Crystal & Space group & Case & Theory & Remark & Result & measured \\
\hline
Rh$_{3}$In & P6$_{3}$/mmc & - & DFT (r2SCAN) & - & ΔH$_{f}$ -0.20 eV per atom & - \\
Al$_{2}$Se$_{5}$ & I4/m & - & DFT-PBEsol & - & elastic stiffness coefficient c$_{44}$ 19.99 GPa; largest normal-mode wavenumber at the simulation cell's Brillouin-zone center 399.4 cm^-1; Hill-averaged Poisson ratio 0.158; polycrystalline longitudinal sound velocity 3.617 km s⁻¹; S-wave velocity of the polycrystalline material 2.305 km s⁻¹; Debye temperature from elastic wave velocities 262.8 K & - \\
KLuO$_{2}$ & P6$_{3}$/mmc & - & SevenNet-0 (machine-learned potential) & - & wavenumber of the lowest-lying optical phonon at the Brillouin zone centre (negative if imaginary) 39.18 cm^-1 & - \\
LaFeGe$_{3}$ & I4mm & (001) in-plane biaxial strain of -2.25% & DFT (r2SCAN) & - & calculated band gap 0.00 eV & - \\
elpasolite Rb2KGaF6 & Fm-3m & - & DFT-PBEsol & - & volume 17.0 Å3/atom & - \\
Li$_{2}$YScSeS$_{3}$ & Pm & - & G0W0+BSE & - & refractive index at 589 nm including excitonic effects 2.616 & - \\
In$_{2}$Au$_{3}$Sb$_{5}$ & R3m & - & DFT-PBEsol & - & D(E) averaged from about 0.2 eV below to about 0.2 eV above E$_{F}$ 0.593 states/eV per atom & - \\
CoIr$_{3}$Sb$_{4}$S$_{4}$ & R3 & - & hybrid DFT (HSE06) & - & calculated band gap 1.86 eV & - \\
AuMgBi & R$\bar{3}$m & - & DFT (r2SCAN) & - & ΔH$_{f}$ -0.31 eV per atom & - \\
YSc$_{2}$InN$_{4}$ & P4/mmm & +2% (001) biaxial strain, out-of-plane dimension fixed & DFT (r2SCAN) & doubtful & wavenumber of the lowest-lying optical phonon at the Brillouin zone centre (negative if imaginary) -67.49 cm^-1 & - \\
TiSe2 & Pbcn & -2.4% biaxial strain in the (001) plane & rev-vdW-DF2 & doubtful & D(E) averaged from about 0.4 eV below to about 0.4 eV above E$_{F}$ 0.416 states/eV per atom & - \\
LuPtP & P-6m2 & - & MS0 & - & D(E) averaged from about 0.2 eV below to about 0.2 eV above E$_{F}$ 0.333 states/eV per atom; Fermi-surface average of v$_{F}$ 6.401 10⁵ m/s & - \\
CuAlSe$_{2}$ (copper aluminum diselenide) & P4$_{2}$/m & (001) in-plane biaxial strain of +1.5% & DFT (r2SCAN) & - & calculated lowest direct bandgap 3.170 eV & unstrained CuAlSe2 (I-42d): band gap = 2.61 eV (diffuse reflectance) \\
Ga$_{3}$N$_{2}$As & P3m1 & - & DFT-PBEsol & - & cell length a 3.415 Å; cell parameter along the c axis 17.34 Å; calculated density 5.918 g/cm3; average nearest-neighbor distance 2.054 Å & - \\
CaFeOS & P21 & - & DFT-PBEsol & - & volume 16.6 Å3/atom & CaFeOS (P63mc): volume = 17.29 Å³/atom (293 K, diffraction) \\
CaIrO3-type magnesium metagermanate & - & (100) in-plane biaxial strain of +0.5% & DFT (r2SCAN) & - & calculated band gap 3.61 eV & unstrained MgGeO3 (Pbca): optical gap = 5.68 eV (polycrystal, 295 K, diffuse reflectance) \\
MgZnSnO4 & Imma & - & PET-OMat-S+D3(BJ) (machine-learned potential) & - & wavenumber of the lowest-lying optical phonon at the Brillouin zone centre (negative if imaginary) 109.3 cm^-1; lattice thermal conductivity (κ$_{xx}$ + κ$_{yy}$ + κ$_{zz}$)/3 at 300 K 18.01 W m⁻¹ K⁻¹; mean κ$_{lat}$ of the monoisotopic crystal at T = 300 K 18.67 W m⁻¹ K⁻¹ & - \\
Cu2MgSiS4 & I-42m & - & SCAN & doubtful: it includes the strain energy of another functional's geometry & ΔH$_{f}$ -0.87 eV per atom & - \\
Mg$_{2}$Bi$_{3}$As & C2 & lattice fixed to that of Mg$_{2}$Sb$_{3}$As & HSEsol+SOC & - & calculated band gap 0.16 eV & - \\
KRhS$_{2}$ & R$\bar{3}$m & - & PET-MAD-S 1.6 (machine-learned potential) & - & K$_{0}$ 72 GPa & - \\
In$_{6}$NP$_{4}$As & R3 & (0001) in-plane biaxial strain of -1% & mBEEF & - & calculated band gap 0.16 eV & - \\
NaLiCuPS$_{4}$ & I$\bar{4}$ & (001) in-plane biaxial strain of -0.8% & DFT-PBEsol & - & static relative permittivity 8.8 & - \\
Nb$_{2}$C (diniobium carbide) & P$\bar{3}$m1 & -3.6% [0001] uniaxial strain, lateral dimensions fixed & DFT-PBEsol & - & D(E) averaged from about 0.2 eV below to about 0.2 eV above E$_{F}$ 0.560 states/eV per atom; Fermi-surface average of v$_{F}$ 3.306 10⁵ m/s; strain energy 26.25 meV per atom; axial stress under uniaxial loading (tensile positive) -16.63 GPa & - \\
In$_{4}$NP$_{3}$ & R3m & (0001) in-plane biaxial strain of +2% & hybrid DFT (HSE06) & - & volume 23.6 Å3/atom & - \\
NiCuAl & Imm2 & lattice fixed to that of PtCuAl & DFT-PBEsol & - & D(E) averaged from about 0.2 eV below to about 0.2 eV above E$_{F}$ 0.495 states/eV per atom; Fermi-surface average of v$_{F}$ 6.088 10⁵ m/s; polarization-averaged intraband plasma energy 6.463 eV; product of resistivity and electron mean free path, averaged over directions 8.367 10⁻¹⁶ Ω m² & - \\
Cd$_{2}$Sn$_{2}$AsSb$_{3}$ & C2 & ε_[100] = -1.5%, uniaxial & GAM & - & strain energy 1.179 meV per atom; axial stress under uniaxial loading (tensile positive) -0.609 GPa & - \\
orthorhombic MgSiN2 & Pna21 & -2.4% uniaxial strain along [100] & HSE06+BSE & - & refractive index at 589 nm including excitonic effects 2.145 & - \\
SrV$_{2}$PdO$_{8}$ & P$\bar{3}$ & - & DFT-PBEsol & - & ΔH$_{f}$ -2.05 eV per atom & - \\
cubic ruthenium ditelluride & - & - & DFT-PBEsol & - & volume 21.8 Å3/atom & volume = 21.75 Å³/atom (diffraction) \\
MgZnSi & F-43m & - & hybrid DFT (HSE06) & - & calculated band gap 0.00 eV & - \\
ZrGa$_{2}$ & P6/mmm & [0001], [11$\bar{2}$0] shear strain component = +3% & SOGGA & without LO-TO splitting & highest phonon wavenumber at q = 0 (without LO–TO splitting) 303 cm^-1 & - \\
Fr2NaGaClF5 & I4mm & - & DFT (r2SCAN) & - & calculated density 5.554 g/cm3; average nearest-neighbor distance 2.256 Å; cell length a 6.610 Å; cell parameter along the c axis 9.159 Å; ⟨d$_{NN}$⟩ for F 1.906 Å; ⟨d$_{NN}$⟩ for Cl 2.444 Å & - \\